{"formula": "CuAsTe3", "sg": "#36", "xc": "HSE06", "V/N [Å^3/atom]": 28.2}
{"formula": "Ta2Nb7", "sg": "C2/m", "case": "at 8 GPa", "xc": "HSE06", "V/N [Å^3/atom]": 17.2}
{"formula": "BaZnCd6", "sg": "#123", "case": "(110) in-plane biaxial strain of -1%", "xc": "LDA", "V/N [Å^3/atom]": 23.4}
{"formula": "Ta8Co3NiAl12", "sg": "#166", "case": "10 GPa", "xc": "EAM (force field)", "remark": "doubtful: it relaxed to a cell whose proportions differ from the given one's by over 8%", "V/N [Å^3/atom]": 14.9}
{"formula": "C6H10Cl4N4Sn", "sg": "P-1", "case": "at 2 GPa", "xc": "r2SCAN+D3(BJ)-ATM", "V/N [Å^3/atom]": 11.9}
{"formula": "Ir4AgCu", "sg": "#38", "case": "ε_[010] = -1.2%, uniaxial", "xc": "r²SCAN", "V/N [Å^3/atom]": 14.2}
{"formula": "Mn3Pt7", "sg": "C2/m", "case": "-2% uniaxial strain along [010]", "xc": "r²SCAN", "V/N [Å^3/atom]": 15.0}
{"formula": "Au2Se", "sg": "#164", "xc": "r2SCAN+rVV10", "V/N [Å^3/atom]": 19.9}
{"formula": "Hf2Zr3N4", "sg": "#164", "case": "(0001) in-plane biaxial strain of +1.5%", "xc": "PBEsol", "V/N [Å^3/atom]": 13.2}
{"formula": "SrNiPdSn", "sg": "#187", "xc": "PBEsol", "V/N [Å^3/atom]": 22.3}
{"formula": "C3H6N8", "sg": "#2", "case": "2 GPa", "xc": "r2SCAN+rVV10", "V/N [Å^3/atom]": 7.7, "expt.": "C3H6N8 (P-1) at ambient pressure: volume 8.57 Å³/atom (150 K, diffraction)"}
{"formula": "AuCuFe2O4", "sg": "#187", "xc": "SCAN+rVV10", "V/N [Å^3/atom]": 11.6}